First-principles data

## BaAgAs (#194), (0001) surface plane
r²SCAN results
surface energy per unit area: 0.81 J m⁻²

## Au₂ZrGa (#225), (211) surface plane
r²SCAN results
surface energy per unit area: 1.09 J m⁻²

## LiBi₃O₆ (#146)
r2SCAN+rVV10 results
magnetization M: 0.00 μB/atom

## thallium magnesium chloride (#194)
r2SCAN+rVV10 results
magnetization M: 0.00 μB/atom

## HfV₂ (#141), treated as non-magnetic
r²SCAN results
atomic volume: 16.2 A^3/atom
measured: HfV2 (Fd-3m): volume = 16.87 Å³/atom (diffraction)

## H₃CO–Si(NH)–O–Si–H surface dimer under +1.5% strain
PBE results
strain and steric energy: 0.69 eV per dimer
ionisation energy: 3.76 eV

## LiLaO₂ (#14)
r²SCAN results
volumetric mass density: 5.64 g/cm³
signed distance to the hull of all other phases (positive above): 10 meV/atom
cohesive energy of the solid: 5.83 eV/atom

## CsPt₂Si₂ (#139), (001) surface plane, same facet, different termination
r²SCAN results
surface energy per unit area: 0.56 J m⁻²

## GdNiIn (#189)
r²SCAN results
formation enthalpy: -0.51 eV/atom

## Th₂SbO₂ (#139), (103) surface plane
r²SCAN results
vacuum work function: 2.84 eV

## monoclinic gallium(III) sulfide, (010) surface plane
HSE06, with the vacuum from r2SCAN+rVV10 results
HSE06 ionization potential of the most stable surface: 6.63 eV
electron affinity (EA) from the HSE06 hybrid functional: 3.65 eV

## barium hydroxybromide (#62)
r2SCAN+rVV10 results
formation enthalpy: -2.24 eV/atom

## GaSb–AlSb alloy (32% AlSb) doped with Be to 10^19.18 cm⁻³ and grown at 400 °C at anion share 0.65
Our DFT code (r2SCAN) results
remark: an upper limit
common logarithm of the compensating charge per cubic centimetre: 12

## C14 Ta₂Ni₃Si
r²SCAN results
volumetric mass density: 12.21 g/cm³
signed distance to the hull of all other phases (positive above): 19 meV/atom
cohesive energy of the solid: 6.26 eV/atom
density of states at the Fermi level: 0.58 per eV per atom

## Ga11As9Te2 (P3m1), interstitial H
r²SCAN results
binding energy of an extra hydrogen atom to the host lattice: 0.08 eV
volume occupied by a single inserted H atom: 39.6 Å³
change in the cell's net magnetic moment due to a single hydrogen interstitial: 0.00 μ_B

## AgTe₂I (#14)
HSE06 results
calculated direct band gap: 1.70 eV

## CaAcTeI₃ (#11), (102) surface plane
r2SCAN+rVV10 results
remark: perhaps lowered by a distortion
surface energy per unit area: 0.22 J m⁻²

## HfO2: the (−111) surface of monoclinic HfO2 with 1 O and 4 H added, structure 5bc45d
Our DFT code (PBEsol) results
ΔE vs. initial structure: -1.59 eV

## Al₃GaSb₄ (0.96 µm, 1e15 cm⁻³ doping)
VASP (mBJ) results
remark: an upper limit
log10 of the tunneling current density at breakdown: -20 A/cm²

## osmium monosilicide (#221), (210) surface plane
PBE results
surface energy per unit area: 2.10 J m⁻²

## PdS6Cl2 (P21/c)
G₀W₀@r2SCAN results
quasi-particle gap from single-shot GW: 3.30 eV

## titanium(IV) sulfate (#147)
r2SCAN+D4 results
volumetric mass density: 2.94 g/cm³
signed distance to the hull of all other phases (positive above): -53 meV/atom

## RbPbBr3 (Pnma)
HSE06 results
calculated direct band gap: 2.86 eV

## KNaSiO₃ (#4)
HSE06 results
calculated electronic band gap: 5.77 eV